Q: What does CHGNet 0.3.0 (machine-learned potential) give for AlMnF5 (#71) (+2.4% (100) biaxial strain)?
A: The energy relative to the unstrained cell is 7.314 meV/atom and the mean in-plane stress, positive in tension is 3.813 GPa.

Q: What does N12 give for ZnPd3Al2 (#123) (at the lattice parameters of Mg2Pd3Zn) (remark: without LO-TO splitting)?
A: The top optical phonon is 249 cm-1.

Task: estimate the DFT (r2SCAN) result for ZnHgSeTe (#160) (remark: without LO-TO splitting).
Answer: top optical phonon 216 cm-1

Task: estimate the LAK result for Au4Sc (#87).
Answer: volume 19.1 Å³/atom

Task: estimate the DFT (r2SCAN) result for ZnCu2GeTe3S (#8).
Answer: lattice constant a 8.230 Å, lattice constant b 8.302 Å, lattice constant c 7.087 Å, density 5.691 g/cm³, mean distance to the nearest neighbour 2.404 Å and β of the conventional cell 125.0 °

Task: estimate the DFT (r2SCAN) result for Sn2Cs2O3 (#166) (remark: doubtful).
Answer: static permittivity 9.4

Task: estimate the optB88-vdW result for Fe2Ba3S6 (#139) (remark: not the ground state).
Answer: density of states within about 0.4 eV of the Fermi level 0.719 states/eV per atom, spin polarisation near the Fermi level -59.35 % and largest spin moment on one atom 3.293 μB

Q: What does DFT (r2SCAN) give for Ti3Te4 (#166)?
A: The density of states within about 0.2 eV of the Fermi level is 0.675 states/eV per atom, the spin polarisation near the Fermi level is 84.83 % and the largest spin moment on one atom is 1.439 μB.

Q: What does DFT (r2SCAN) give for HfRhPdSn (F-43m)?
A: The theoretical band gap is 0.00 eV.

Q: What does MACE-MPA-0 (machine-learned potential) give for NbTiHfN3 (#107)?
A: The bulk modulus is 269 GPa.

Task: estimate the AM05 result for CsCl2 (I4/mmm) (-1.5% uniaxial strain along [100]).
Answer: volume 40.9 Å³/atom

Q: What does DFT (PBEsol) give for ilmenite-type MgSnO3 (R-3)?
A: The highest zone-centre vibration of the computed cell is 615.2 cm⁻¹.

Q: What does PET-OMat-S+D3(BJ) (machine-learned potential) give for Mg5SrSb4 (#164)?
A: The energy of formation is -0.53 eV/atom.

Q: What does PBEsol+DMFT give for MoWTaAg (#6)?
A: The largest lasting moment of a d shell in the paramagnet is 0.093 μB, the largest instantaneous moment of a d shell is 1.758 μB and the mass enhancement of the quasiparticles is 1.046.

Q: What does DFT (r2SCAN) give for CuAg4Si (#123)?
A: The phonon-limited resistivity at 300 K is 10.7 μΩ cm.

Task: estimate the r²SCAN+D3(BJ) result for SnZrHfS6 (#146) (P = 1 GPa).
Answer: change in volume -3.082 %

Task: estimate the DFT (PBEsol) result for Al2GaAs3 (#20).
Answer: static permittivity 12.7

Q: What does DFT (PBEsol) give for EuOF (R-3m)?
A: The lowest optical phonon at the zone centre (negative if imaginary) is 100.1 cm⁻¹.

Q: What does hybrid DFT (HSE06) give for AlFe2Si (#123)?
A: The lowest optical phonon at the zone centre (negative if imaginary) is 213.6 cm⁻¹.

Task: estimate the DFT (r2SCAN) result for Pt8Pd (I4/mmm) (remark: without LO-TO splitting).
Answer: top optical phonon 184 cm-1

Task: estimate the DFT (PBEsol) result for tetragonal barium tungstate (applied [110]–[001] shear of +1.2%).
Answer: lowest optical phonon at the zone centre (negative if imaginary) 58.59 cm⁻¹

Task: estimate the DFT (r2SCAN) result for K6B2Sb2AsP (#1).
Answer: density 2.489 g/cm³, mean distance to the nearest neighbour 2.572 Å, lattice constant a 6.816 Å, lattice constant b 6.824 Å, lattice constant c 9.368 Å and mean distance from P to its nearest neighbour 1.748 Å

Task: estimate the DFT (PBEsol) result for Al3GaN4 (#166) (remark: without LO-TO splitting).
Answer: top optical phonon 807 cm-1

Task: estimate the DFT (PBEsol) result for ZnO (P3m1) (+2.4% biaxial strain in the (0001) plane).
Answer: volume 12.1 Å³/atom
Measurements on unstrained ZnO (P63mc) find a volume of 11.80 Å³/atom (diffraction).

Q: What does DFT (PBEsol) give for Zn2Sr3Ba3 (#71)?
A: The longitudinal speed of sound in a polycrystal is 2.715 km/s, the transverse speed of sound in a polycrystal is 1.648 km/s and the elastic Debye temperature is 156.1 K.

Task: estimate the DFT (PBEsol) result for AlBi2Ca2BO8 (#8) (remark: doubtful).
Answer: hole mass (harmonic mean over directions) 1.714 m_e

Task: estimate the rVV10 result for tungsten sulfoselenide (#187) (superlattice with a 2 + 2 repeat).
Answer: highest zone-centre vibration of the computed cell 403.4 cm⁻¹

Task: estimate the hybrid DFT (HSE06) result for RhZnScO4 (#74).
Answer: theoretical band gap 2.65 eV

Q: What does PET-OMat-S (machine-learned potential) give for rhombohedral aluminium carbide (#166) ([1-100] axis strained uniaxially by -1%)?
A: The mean lattice thermal conductivity at 300 K is 22.85 W/(m K), the lattice thermal conductivity across the c axis at 300 K is 24.51 W/(m K), the lattice thermal conductivity along the c axis at 300 K is 19.54 W/(m K) and the mean lattice thermal conductivity at 300 K with a single isotope of each element is 22.90 W/(m K).

Q: What does DFT (PBEsol) give for Cd7S6Se (#160)?
A: The elastic Debye temperature is 213.1 K.

Q: What does DFT (PBEsol) give for In2NdLaO2 (#74)?
A: The mean distance from Nd to its 4 nearest neighbours is 2.297 Å.

Task: estimate the DFT (PBEsol) result for Sc2InGaN4 (R3m) (+1.6% uniaxial strain along [0001]).
Answer: volume 11.2 Å³/atom